formula, symmetry, case, functional, remark, result, experimental value
orthorhombic Zr2VB4, "Immm, orthorhombic", +2.4% isotropic strain within the (001) plane, TM, -, calculated band gap Eg 0.00 eV, -
orthorhombic TaCuGaAl, "Pmmm, orthorhombic", -, r2SCAN, -, density of states within about 0.2 eV of the Fermi energy 0.222 states/eV per atom; average electron speed at the Fermi level 7.229 10⁵ m/s; free-carrier plasma energy averaged over all directions 5.197 eV; directionally averaged resistivity–mean free path product 16.35 10⁻¹⁶ Ω m², -
AlBNAs, R3m, -, revM11, -, calculated band gap Eg 5.57 eV, -
monoclinic SrNa2SiS3Se, "Cm, monoclinic", -, PET-MAD-S 1.6 (machine-learned potential), -, polycrystalline shear modulus in the Voigt-Reuss-Hill approximation 19.71 GPa; E_VRH 48.20 GPa; Hill-averaged Poisson ratio 0.223; polycrystalline longitudinal sound velocity 4.263 km/s; S-wave velocity of the polycrystalline material 2.546 km/s; elastic-constant Debye temperature TD 295.0 K, -
rhombohedral Sr2ScNbO6, "R-3, rhombohedral", -, HSE06, -, lattice parameter a 5.704 angstrom; length of lattice vector c 13.87 angstrom; calculated density 5.214 g/cm³; average nearest-neighbor distance ⟨dNN⟩ 2.104 angstrom, -
tetragonal TaPd2Zn, "P4/mmm, tetragonal", -, LDA (VWN), doubtful, average electron speed at the Fermi level 5.464 10⁵ m/s, -
Cu2CdGeS2Se2, Fmm2, -3.6% biaxial strain in the (001) plane, SCAN+rVV10, -, atomic volume 20.5 A^3/atom, -
triclinic ZnGeO3 (zinc metagermanate), "P-1, triclinic", at the lattice parameters of ZnTiO3, HISS, -, calculated band gap Eg 4.99 eV, -
trigonal In2BSb3, "P3m1, trigonal", -, SG4, without LO-TO splitting, ω_max(Γ) 539 1/cm, -
tetragonal BaMgAsCl, "P4/nmm, tetragonal", -, r2SCAN, -, E_form -1.76 eV per atom, -
rhombohedral Ba2CuO2F, "R-3m, rhombohedral", -, r²SCAN+D3(BJ)-ATM, -, me* 1.13 m_e, -
polar orthorhombic hafnium dioxide, "Pca21, orthorhombic", -2% isotropic strain within the (001) plane, r2SCAN, -, atomic volume 10.8 A^3/atom, unstrained HfO2 (P21/c): volume = 11.53 Å³/atom (diffraction)
tetragonal BaAuSn2Ge, "I4mm, tetragonal", -, HSE06, -, atomic volume 26.3 A^3/atom, -
trigonal CaAg2S2, "P-3m1, trigonal", -, PBEsol+D3(BJ), -, calculated band gap Eg 0.99 eV, -
tetragonal ordered CdS0.5Te0.5, "I-42d, tetragonal", -, r²SCAN+SOC, -, atomic volume 29.9 A^3/atom, -
orthorhombic HfSn2SiO8, "Cmm2, orthorhombic", -, PBEsol, -, me* 0.31 m_e, -
rhombohedral PbBrI, "R-3m, rhombohedral", -2% isotropic strain within the (0001) plane, HSE12s, -, "calculated direct gap Eg,dir 2.821 eV", -
orthorhombic ordered In0.5Al0.5P0.5Sb0.5, "P2221, orthorhombic", -, HSEsol, -, calculated band gap Eg 0.93 eV, -
monoclinic MgV2O6 (magnesium metavanadate), "C2/m, monoclinic", -, PBEsol+U, -, atomic volume 13.2 A^3/atom, volume = 11.28 Å³/atom (diffraction)
WTi3C4, P-6m2, -, r2SCAN, -, density of states within about 0.2 eV of the Fermi energy 0.802 states/eV per atom, -
MnPtCu2, I4/mmm, -, PBEsol, -, atomic volume 12.8 A^3/atom, -
Mg5PdSn, P4/mmm, -, r²SCAN-L, -, density of states within about 0.2 eV of the Fermi energy 0.272 states/eV per atom, -
MgHf3O4, Pm-3m, -, HSE06, -, calculated band gap Eg 0.00 eV, -
orthorhombic Y2Ir2In, "Immm, orthorhombic", -, MS-PBEl, -, E_form -0.75 eV per atom, -